CoCuAl2 (Cmme) | EAM (force field) (remark: doubtful: it relaxed to a cell whose proportions differ from the given one's by over 8%) | V/N: 14.2 Å3/atom
B6P (R-3m), +0.5% uniaxial strain along [0001] | DFT-PBE | V/N: 8.8 Å3/atom
Mg2CdPI2Cl (P4/mmm), uniaxial strain ∥ [001]: -2% | PET-OMAD-S (machine-learned potential) | V/N: 25.4 Å3/atom
Rb2PbSnBr6 (P4/m), at 4 GPa | DFT (LDA) | V/N: 31.4 Å3/atom
Fe2CoNiB2 (Fmm2), (001) biaxial strain, ε = +0.75% | PET-OMat-S (machine-learned potential) | V/N: 8.9 Å3/atom
CdZnSnGeO6 (R3) | SevenNet-l3i5 (machine-learned potential) | V/N: 11.9 Å3/atom
Zn2SeTe (R3m) | DFT-PBEsol | V/N: 25.2 Å3/atom
KBiZr2O6 (Pmm2), uniaxial strain ∥ [010]: +3.6% | DFT-PBE | V/N: 15.0 Å3/atom
GaAl3N4 (P3m1) | DFT-PBE | V/N: 10.9 Å3/atom
Ni3Fe (Pmmn), (001) biaxial strain, ε = +3% | PET-OMat-S (machine-learned potential) | V/N: 11.4 Å3/atom; vs experiment: unstrained Ni3Fe (Pm-3m): volume = 11.14 Å³/atom (diffraction)
elemental bismuth-I | r2SCAN+D3(BJ) | V/N: 35.4 Å3/atom; vs experiment: volume = 35.38 Å³/atom (diffraction)
Fe7Co4Ni3 (P4/mmm) | CHGNet 0.3.0 (machine-learned potential) | V/N: 11.4 Å3/atom
Sc2NbSbO8 (Cm) | DFT-r2SCAN | V/N: 13.7 Å3/atom
Ta3VS10 (Pm) | PET-MAD-S 1.6 (machine-learned potential) | V/N: 23.4 Å3/atom
Hg2Sn2STe3 (Pmmm) | DFT-PBE | V/N: 29.4 Å3/atom
sodium bismuth disulfide (R-3m) | PW91 | V/N: 24.4 Å3/atom
WMo3Te8 (P-6m2), uniaxial strain ∥ [0001]: +1% | rev-vdW-DF2 | V/N: 25.6 Å3/atom
CaZn3S3Se (P3m1) | PET-OMat-S (machine-learned potential) | V/N: 23.6 Å3/atom
HfTiO4 (I-4m2) | PET-MAD-S 1.6 (machine-learned potential) | V/N: 12.7 Å3/atom
K2VNbS6 (P4/m), at 6 GPa | MACE-MPA-0 (machine-learned potential) | V/N: 20.2 Å3/atom
GeSi5C6 (P31m) | PET-OMat-S (machine-learned potential) | V/N: 10.8 Å3/atom
RuNiCo2 (P4/mmm) | PET-OMat-S (machine-learned potential) | V/N: 11.7 Å3/atom
filled skutterudite LaRu4P12, (001) biaxial strain, ε = -1% | optB88-vdW | V/N: 15.8 Å3/atom
hcp Ru (P63/mmc), -3.6% biaxial strain in the (11-20) plane | WC | V/N: 12.9 Å3/atom; vs experiment: unstrained Ru (P63/mmc): volume = 13.55 Å³/atom (diffraction)
CuBiPCl (R3m), under 1 GPa | RPBE | V/N: 28.1 Å3/atom
ZnIn2S4 (Ama2) | DFT-r2SCAN | V/N: 24.2 Å3/atom; vs experiment: ZnIn2S4 (R3m): volume = 22.90 Å³/atom (diffraction)
manganous sulfide (R-3m), (10-10) biaxial strain, ε = +1.5% | DFT-PBEsol | V/N: 16.2 Å3/atom; vs experiment: unstrained MnS (F-43m): volume = 21.95 Å³/atom (diffraction)
TiTa6 (R-3), +0.75% biaxial strain in the (0001) plane | DFT-PBEsol | V/N: 17.6 Å3/atom
TaNbB2 (P21/m), P21/m ordered phase, 40% dissimilar pairs | DFT-PBEsol | V/N: 11.1 Å3/atom
1T-tantalum disulphide, uniaxial strain ∥ [1-100]: +0.5% | PBE+D3(BJ) | V/N: 18.5 Å3/atom; vs experiment: unstrained TaS2 (Fmm2): volume = 35.06 Å³/atom (diffraction)
HfPbO4 (P-4m2), under 5 GPa | DFT-PBEsol | V/N: 11.6 Å3/atom
Cs4CdPb3Br12 (Im-3m), -1.2% biaxial strain in the (001) plane | DFT-r2SCAN | V/N: 39.1 Å3/atom